Calculated properties

HBr phase III, pressurized to 1 GPa by PET-OMAD-S+D3(BJ) (machine-learned potential) → lowest zone-center optical phonon frequency (negative if imaginary) 47.49 cm^-1
TiZnGe [P-6m2] by DFT (r2SCAN) → lowest zone-center optical phonon frequency (negative if imaginary) 55.39 cm^-1
RbSr2O6At [R-3] by HISS+SOC → lowest zone-center optical phonon frequency (negative if imaginary) 83.77 cm^-1
Mg2Si2Bi3Sb [C2] by SevenNet-l3i5 (machine-learned potential) → lowest zone-center optical phonon frequency (negative if imaginary) 31.92 cm^-1
ZrS3 [P21/m], -1.5% uniaxial strain along [010] by rVV10 → lowest zone-center optical phonon frequency (negative if imaginary) 76.78 cm^-1
HfAg [Pmma] by DFT-PBEsol → lowest zone-center optical phonon frequency (negative if imaginary) 56.06 cm^-1, electron-phonon coupling strength λ 0.470, average distance an electron travels between collisions at 300 K 3.737 nm
Al<sub>4</sub>BAs<sub>3</sub>Sb<sub>2</sub> [R3m], pressurized to 2 GPa by DFT-PBEsol → lowest zone-center optical phonon frequency (negative if imaginary) 34.01 cm^-1
Mo<sub>2</sub>IrRh [Cmmm] by hybrid DFT (HSE06) → lowest zone-center optical phonon frequency (negative if imaginary) 109.4 cm^-1
SrMgPdSi<sub>2</sub> [I-4m2] by DFT-PBEsol → lowest zone-center optical phonon frequency (negative if imaginary) 112.8 cm^-1, phonon-induced electrical resistivity parallel to the basal plane at 300 K 14.65 μΩ·cm, phonon-induced electrical resistivity in the c direction at 300 K 15.14 μΩ·cm, electron-phonon coupling strength λ 0.261, average distance an electron travels between collisions at 300 K 12.86 nm
La4N2Te3 [C2/c], on the lattice of La4N2Se3 by DFT (r2SCAN) → lowest zone-center optical phonon frequency (negative if imaginary) 65.13 cm^-1
In<sub>4</sub>NP<sub>3</sub> [Amm2] by DFT (r2SCAN) → lowest zone-center optical phonon frequency (negative if imaginary) 51.21 cm^-1
CsLiPtF<sub>6</sub> [P312] by PET-OMAD-S (machine-learned potential) → lowest zone-center optical phonon frequency (negative if imaginary) 47.33 cm^-1
CoCrF<sub>6</sub> [R-3] by PET-OMat-S (machine-learned potential) (remark: not the ground state) → lowest zone-center optical phonon frequency (negative if imaginary) 113.1 cm^-1
Heusler ZrPd<sub>2</sub>Al [Fm-3m] by PET-OMat-S (machine-learned potential) → lowest zone-center optical phonon frequency (negative if imaginary) 54.12 cm^-1
NbWMoC<sub>3</sub> [Amm2] by DFT-PBEsol → lowest zone-center optical phonon frequency (negative if imaginary) 142.2 cm^-1, electron-phonon coupling strength λ 0.460, average distance an electron travels between collisions at 300 K 5.383 nm
MgGeN<sub>2</sub> [I-42d], pressurized to 9 GPa by DFT-PBEsol → lowest zone-center optical phonon frequency (negative if imaginary) 254.1 cm^-1, lattice thermal conductivity at 300 K, averaged over x, y and z 66.62 W m⁻¹ K⁻¹, phonon thermal conductivity κ<sub>ph</sub> in the plane normal to c at 300 K 64.98 W m⁻¹ K⁻¹, lattice thermal conductivity in the c direction at 300 K 69.91 W m⁻¹ K⁻¹, average lattice thermal conductivity of the isotopically pure crystal at 300 K 74.51 W m⁻¹ K⁻¹
VPt [P2<sub>1</sub>/m] by DFT-PBEsol (remark: doubtful: it relaxed to a cell whose proportions differ from the given one's by over 8%) → lowest zone-center optical phonon frequency (negative if imaginary) 94.70 cm^-1
SnGeSiO<sub>6</sub> [P312] by hybrid DFT (HSE06) → lowest zone-center optical phonon frequency (negative if imaginary) 219.8 cm^-1
NaGaSbH [P3m1] by DFT-PBEsol → lowest zone-center optical phonon frequency (negative if imaginary) 93.47 cm^-1
Zn<sub>2</sub>SCl<sub>2</sub> [P-3m1] by DFT (LDA) → lowest zone-center optical phonon frequency (negative if imaginary) 79.26 cm^-1
SrGa<sub>2</sub>O<sub>4</sub> [P2<sub>1</sub>] by hybrid DFT (HSE06) → lowest zone-center optical phonon frequency (negative if imaginary) 64.42 cm^-1
AuIn2 [Fm-3m], +0.8% uniaxial strain along [111] by hybrid DFT (HSE06) → lowest zone-center optical phonon frequency (negative if imaginary) 112.0 cm^-1
TiFeB2 [Amm2] by DFT (r2SCAN) → lowest zone-center optical phonon frequency (negative if imaginary) 240.4 cm^-1
Ta2NbWRu2 [Cmmm], +1.5% uniaxial deformation along [001] by DFT (r2SCAN) → lowest zone-center optical phonon frequency (negative if imaginary) 99.80 cm^-1
α-PbO2-type GeO<sub>2</sub>, (001) biaxial strain, ε = +0.75% by DFT-PBEsol → lowest zone-center optical phonon frequency (negative if imaginary) 185.7 cm^-1, mean high-frequency relative permittivity 4.641, orientationally averaged refractive index in the long-wavelength limit 2.154; vs experiment: unstrained GeO2 (P42/mnm): electronic permittivity 4.1 (in the basal plane); unstrained GeO2 (quartz, P3121): refractive index 1.735
NaBiHf<sub>2</sub>O<sub>6</sub> [R3] by hybrid DFT (HSE06) → lowest zone-center optical phonon frequency (negative if imaginary) 95.58 cm^-1
ZnRhF<sub>6</sub> [R-3], +2.4% biaxial strain parallel to (0001), zero out-of-plane strain by SevenNet-0 (machine-learned potential) → lowest zone-center optical phonon frequency (negative if imaginary) 91.52 cm^-1
Tl2Ga2S3Te [P3m1], at 1 GPa by DFT (LDA) → lowest zone-center optical phonon frequency (negative if imaginary) 18.77 cm^-1
CdZn<sub>3</sub>S<sub>4</sub> [P-4m2] by hybrid DFT (HSE06) → lowest zone-center optical phonon frequency (negative if imaginary) 58.62 cm^-1
ZrSn<sub>2</sub>S<sub>2</sub>Se<sub>4</sub> [C2/m], pressurized to 0.5 GPa by r2SCAN+D3(BJ) → lowest zone-center optical phonon frequency (negative if imaginary) 31.02 cm^-1
WMo2STe3Se2 [Cm], +1.5% biaxial strain in the (001) plane by r2SCAN+rVV10 → lowest zone-center optical phonon frequency (negative if imaginary) 78.93 cm^-1
HfMo<sub>2</sub>O<sub>8</sub> [P-3m1], (0001) biaxial strain, ε = -2.4% by rVV10 → lowest zone-center optical phonon frequency (negative if imaginary) -38.75 cm^-1